Calculations on Sn3P4 (space group P63/m) with DFT-PBE yield a lowest optical phonon at the zone centre (negative if imaginary) of -145.8 cm⁻¹. With DFT-PBE, we obtain for Hf2VNbSi4 (space group Pmmm, #47) a formation energy of -0.34 eV/atom. Calculations on InGaTe3 (space group P63/mmc) with WC (remark: doubtful: it includes the strain energy of another functional's geometry) yield a formation energy of -0.07 eV/atom. Calculations on Si5Ge3 (space group P-43m, #215) (-3% equibiaxial strain in (110), other strain components zero) with B3LYP yield a theoretical smallest direct gap of 1.303 eV. Calculations on NbW3C2N2 (space group Pmm2, #25) with DFT-PBEsol yield a volume of 10.3 Å³/atom. With PET-OMat-S+D3(BJ) (machine-learned potential), we obtain for Ga4SeS3 (space group P3m1) (+1.5% biaxial strain in the (0001) plane) (remark: without LO-TO splitting) a highest zone-center phonon frequency of 336 cm-1. Experimentally, ZrCl4 (P2/c) has a = 6.361, b = 7.407, c = 6.256 Å (X-ray diffraction, on the paper's own axes). Experimentally, unstrained ZrCl4 (monoclinic, P2/c) has a density of 2.803 g/cm³ (288 K). With PBE+D3(BJ), we obtain for ZrCl4 (space group P2/c, #13) (uniaxial strain ∥ [100]: -2%) a lattice constant a of 6.198 Å, a lattice constant b of 7.462 Å, a lattice constant c of 6.190 Å, a density of 2.828 g/cm³, a mean distance to the nearest neighbour of 2.394 Å and a shortest distance from Cl to its first shell of neighbours of 2.325 Å. With PET-OMat-S+D3(BJ) (machine-learned potential), we obtain for Hg2SSe (space group P3m1) a lowest optical phonon at the zone centre (negative if imaginary) of 16.19 cm⁻¹.